DFT results

Formula  Symmetry  Method  Result  experiment
ScAuGe  P63mc  PBE  average volume per atom 19.0 Å³/atom  volume 18.34 Å³/atom (diffraction)
AuAlBr4  R-3m  rVV10  calculated VBM–CBM gap 0.00 eV  -